At the MACE-MPA-0 (machine-learned potential) level, Nb3V3C2N4 (P3m1) shows a Hill-averaged shear modulus GH of 73.66 GPa, a Hill-averaged Young's modulus of 202.7 GPa, a stiffness matrix element C11 of 352.4 GPa, a stiffness matrix element C12 of 241.2 GPa, a stiffness matrix element C13 of 218.8 GPa and a stiffness matrix element C33 of 390.3 GPa.
When CaNb2O6 (Pbcn) is measured, the highest zone-centre phonon is 904 cm⁻¹ (powder, FT-Raman at room temperature). According to GGA-PBEsol, calcium metaniobate (CaNb2O6) (C2/m) (remark: without LO-TO splitting) has a highest-frequency Γ mode without LO–TO splitting of 847 cm⁻¹.
According to HSE06+D3(BJ), ZrTaSnS6 (P3m1) has a lowest zone-center optical phonon frequency (negative if imaginary) of 29.41 cm⁻¹.
When BeO (wurtzite, P63mc) at ambient pressure is measured, the band gap is 10.6 eV. At the HSE level, wurtzite BeO (P63mc) (at 6 GPa) shows a computed band gap of 9.82 eV.
According to LDA, Ru2AgCu5 (P4/mmm) (remark: doubtful: it includes the strain energy of another functional's geometry) has an E_f of 0.31 eV atom⁻¹.
At the HSE06+D3 level, tetrachlorosilane (SiCl4) (I-42m) shows a cell volume per atom of 31.6 Å³ per atom.
At the vdW-DF-C09 level, Cu3O (P-31m) (at 3 gigapascals) shows a density of states N(E) averaged over approximately EF ± 0.2 eV of 0.227 states/eV per atom.
According to HSE, Ag2HgBr2I2 (P1) (+1.5% biaxial strain in the (010) plane) has a computed smallest valence-to-conduction band gap at the same k-point of 2.299 eV.